Task: estimate the MACE-MPA-0 (machine-learned potential) result for NiAgPd2Al2 (space group P3m1).
Answer: volume 15 Å³ per atom

Task: estimate the PET-OMat-S (machine-learned potential) result for PbSn2Se3 (space group Immm) ((001) biaxial strain, ε = +1.5%).
Answer: volume 29 Å³ per atom

Task: estimate the SevenNet-0 (machine-learned potential) result for CoPd5 (space group R32) ((0001) biaxial strain, ε = -1%).
Answer: volume 15 Å³ per atom

Task: estimate the HISS result for hexagonal nickel nitride ((10-10) biaxial strain, ε = +3%).
Answer: volume 10 Å³ per atom

Task: estimate the GGA-PBEsol result for Ti2GaC MAX phase (+1.2% [0001] uniaxial strain).
Answer: volume 13 Å³ per atom

Q: What does GGA-PBEsol give for Gd3NbO7 (space group C2221) (under 10 GPa)?
A: The volume is 13 Å³ per atom.

Q: What does GGA-PBEsol give for Ti2ZnN MAX phase?
A: The volume is 13 Å³ per atom.

Task: estimate the PET-OMAD-S (machine-learned potential) result for NiPtBi3 (space group P21/m) (-0.75% [001] uniaxial strain).
Answer: volume 23 Å³ per atom

Q: What does GGA-PBEsol give for BaSrNi2Zn2Ge4 (space group C222) (at 4 GPa)?
A: The volume is 18 Å³ per atom.

Q: What does GGA-PBEsol give for TiMn4In (space group F-43m)?
A: The volume is 13 Å³ per atom.

Q: What does r2SCAN+D3(BJ) give for AlSbSe2Te (space group P3m1)?
A: The volume is 26 Å³ per atom.

Task: estimate the PET-OMAD-S (machine-learned potential) result for Pb3Si13 (space group R3m) (-1.5% [0001] uniaxial strain).
Answer: volume 23 Å³ per atom

Q: What does LDA give for VCo3 (space group Pm-3m) ((001) biaxial strain, ε = +2.4%)?
A: The volume is 10 Å³ per atom.
Experimentally, unstrained VCo3 (P6/mmm) has a volume of 11.21 Å³/atom (diffraction).

Q: What does r²SCAN give for CsNa2BiSe4 (space group I-42m)?
A: The volume is 35 Å³ per atom.

Q: What does r²SCAN give for zirconium silicate (ZrSiO4) (space group R-3m)?
A: The volume is 9 Å³ per atom.
In experiments on ZrSiO4 (I41/amd), the volume is 10.95 Å³/atom (diffraction).

Q: What does r2SCAN+D3(BJ) give for scandium oxyfluoride (ScOF) (space group Pmmn)?
A: The volume is 11 Å³ per atom.
Experimentally, ScOF (P21/c) has a volume of 11.46 Å³/atom (diffraction).

Task: estimate the MS0 result for Na2ScRuO6 (space group Fm-3m).
Answer: volume 12 Å³ per atom

Q: What does GGA-PBEsol give for MgZn5SiO8 (space group Immm)?
A: The volume is 10 Å³ per atom.

Q: What does TM give for In2S2Te (space group Immm)?
A: The volume is 27 Å³ per atom.

Task: estimate the GGA-PBEsol result for ordered Zr0.5Ti0.5O2 (space group I41md) (under 6 GPa).
Answer: volume 11 Å³ per atom

Q: What does GGA-PBEsol give for CdZn5SSe5 (space group P3m1) (-0.8% uniaxial strain along [11-20])?
A: The volume is 23 Å³ per atom.

Task: estimate the rev-vdW-DF2 result for HfSn4Se10 (space group P-3m1) (-4.5% [1-100] uniaxial strain).
Answer: volume 26 Å³ per atom

Task: estimate the BEEF-vdW result for Li9NTe3 (space group Pm-3m).
Answer: volume 17 Å³ per atom

Q: What does SCAN give for Ge2S5 (space group C2/m)?
A: The volume is 24 Å³ per atom.

Task: estimate the GGA-PBEsol result for Cu3AgGa2Al2Te8 (space group C2) ((001) biaxial strain, ε = -0.8%).
Answer: volume 27 Å³ per atom

Task: estimate the HISS result for LiAgAl2Se4 (space group I-4).
Answer: volume 24 Å³ per atom

Q: What does GGA-PBEsol give for Mn6BGe2 (space group P-62m) (+1.5% [11-20] uniaxial strain)?
A: The volume is 11 Å³ per atom.

Task: estimate the GGA-PBEsol result for TaMoCo3Ni3 (space group Amm2).
Answer: volume 11 Å³ per atom

Q: What does r²SCAN give for YCu2AlGa (space group I4mm)?
A: The volume is 17 Å³ per atom.

Task: estimate the LDA result for InGa3Al2N6 (space group C222) ((001) biaxial strain, ε = -1%).
Answer: volume 11 Å³ per atom

Task: estimate the r²SCAN result for PbTaO3 (space group Pm-3m).
Answer: volume 13 Å³ per atom

Q: What does MACE-MPA-0 (machine-learned potential) give for Sn5GeSe6 (space group C2/m)?
A: The volume is 27 Å³ per atom.